Formula	Symmetry	Case	Functional	Remark	Result	measured
SrTiO3	R3m	-	DFT-PBEsol	-	unit-cell edge length a 5.511 Å; unit cell dimension c 6.754 Å; ρ_calc 5.146 g/cm³; avg. NN distance r_NN 2.074 Å; avg. distance from Sr to its 12 NNs 2.756 Å	SrTiO3 (Pm-3m): density = 5.122 g/cm³ (293 K)
Mn-Fe-Ni compound MnFeNi	P3m1	(11-20)-oriented surface, 4.9 Å film	DFT-PBE	doubtful	near-Fermi-level density of states (DOS, window half-width ≈ 0.2 eV) 1.693 states/eV per atom	-
MgZnSi2N4	Pc	-	MACE-MPA-0 (machine-learned potential)	-	mixing energy relative to ZnSiN2 and MgSiN2 in the Pna21 structure -9.622 meV per atom	-
MnGeCl6	R3	sheet, 1 layer	rev-vdW-DF2	-	electron affinity (EA) 5.62 eV	-
bismuth selenide (Bi2Se3)	Pnma	(100)-oriented surface, 11.7 Å film	DFT-PBE	-	IP 5.34 eV	-
Pt2GeSi	Pmma	(100) surface, 5.0 Å film	DFT-PBEsol	-	E_vac − E_F 4.90 eV	-
B2 NiMn	-	-	DFT-PBEsol	-	near-Fermi-level density of states (DOS, window half-width ≈ 0.2 eV) 0.778 states/eV per atom; spin polarization near E_F -65.11 %; maximum atom-resolved spin moment 3.419 Bohr magnetons	-
scandium indium aluminum nitride (Sc2InAl3N6)	P3m1	-	MACE-MPA-0 (machine-learned potential)	-	bulk modulus B 156 GPa	-
Zn3S2Se	P3m1	(11-20)-oriented surface, 3.9 Å film	DFT-PBEsol	-	E_surf 0.38 J m⁻²	-
orthorhombic OsB2	-	(100)-oriented surface, 5.7 Å film	DFT-PBEsol	-	near-Fermi-level density of states (DOS, window half-width ≈ 0.2 eV) 0.340 states/eV per atom	-
Zr2SiGeO8	C2	neutral point defect V_{O} (next to 1 Si), 24-atom cell, from the pure elements	SCAN	doubtful: it includes the strain energy of another functional's geometry	defect formation enthalpy ΔH_f 6.37 eV	-
LiPdGa2	Fm-3m	Ge substituting for Ga, 1 in 16	DFT-PBE	-	unit-cell edge length a 6.195 Å; ⟨d⟩ from the doped site to its 8 NNs 2.685 Å; relative change in volume per atom 0.285 %	-
Ba-Sn compound BaSn5	P6/mmm	(11-20)-oriented surface, 10.7 Å film	DFT (r2SCAN)	-	avg. NN distance r_NN 3.108 Å; film thickness (nucleus to nucleus) 8.233 Å; shortest interatomic distance 2.921 Å	-
ordered GaSe0.5S0.5	Cm	-	PBE0@PBE	-	computed E_g 2.59 eV	-
In4AlGaAs4Sb2	C2	-	PBE+D3(BJ)	doubtful: it includes the strain energy of another functional's geometry	E_form -0.16 eV atom⁻¹	-
Co-Ni-Ag-Cu compound CoNi3Ag4Cu8	P3m1	-	PET-OMat-S (machine-learned potential)	-	Debye temperature Θ_D from the average sound velocity 320.3 K	-
ilmenite CdTiO3	-	(10-11)-oriented surface, 13.0 Å film	DFT (r2SCAN)	-	computed E_g 3.30 eV	CdTiO3 (R-3): band gap = 4.0 eV (film, 151.04 nm, UV-Vis transmission)
hexagonal graphite (C)	-	2D sheet, 3 layers	DFT (LDA)	-	cleavage energy 0.14 J m⁻²	-
ordered In0.5Ga0.5As	Amm2	point defect Hg_{Ga} (site 1 of 2), 1 in 8	SevenNet-0+D3(BJ) (machine-learned potential)	-	substitutional energy 0.96 eV	-
gallium aluminum oxide (GaAlO3)	R32	-	revPBE	-	mean atomic volume 9.6 A^3/atom	-
Nb-W compound NbW2	P-3m1	-	PET-OMat-S (machine-learned potential)	-	mean atomic volume 16.8 A^3/atom	-
alpha-Ti	-	(0001)-oriented surface, 7.0 Å film	DFT (r2SCAN)	-	E_vac − E_F 4.52 eV	work function = 4.45 eV ((0001) face)
ordered In1.5Al0.5O3	R3	neutral point defect Li_{i}, 40-atom cell, from the pure elements	DFT-PBE	doubtful: it includes the strain energy of another functional's geometry	defect formation enthalpy ΔH_f 0.03 eV	-
GeSc2Te4	I-4m2	(100)-oriented surface, 5.9 Å film	HSE03	-	computed minimum direct band gap 1.621 eV	-
TiNbGe2Si2	C2	(100)-oriented surface, 4.3 Å film	PET-OMat-S (machine-learned potential)	-	E_surf 1.37 J m⁻²	-
hafnium cobalt nickel silicide (Hf3CoNiSi3)	Cmc2_1	-	r2SCAN+rVV10	-	near-Fermi-level density of states (DOS, window half-width ≈ 0.4 eV) 0.559 states/eV per atom; mixing energy relative to Hf3Co2Si3 and Hf3Ni2Si3 in the Cmcm structure 3.236 meV per atom	-
cubic SrSnO3	Pm-3m	-	DFT-PBE	-	max. Γ phonon freq. (computed cell) 775.0 1/cm	-
tantalum silicide (TaSi2)	-	slab cut parallel to the (0001) plane, about 9 Å thick, with As for the outermost Si	revPBE	-	near-Fermi-level density of states (DOS, window half-width ≈ 0.2 eV) 0.320 states/eV per atom	-
GaAl2N2As	I-4m2	(100)-oriented surface, 8.4 Å film	DFT (LDA)	-	near-Fermi-level density of states (DOS, window half-width ≈ 0.2 eV) 0.097 states/eV per atom	-
ordered Zn0.75Cd0.25Te	Pm-3m	-	PET-OMAD-S (machine-learned potential)	doubtful: the cell and its end members may not have kept one structure	mixing energy relative to CdTe and ZnTe in the Fm-3m structure 24.66 meV per atom	-
Al3AsP2	P3m1	neutral point defect Al_{P} (site 2 of 2), 24-atom cell, from the pure elements	PET-OMat-S (machine-learned potential)	-	defect formation enthalpy ΔH_f 3.83 eV	-
trigonal Ti2C	R-3m	-	PET-MAD-S 1.6 (machine-learned potential)	-	E_form -0.79 eV atom⁻¹	-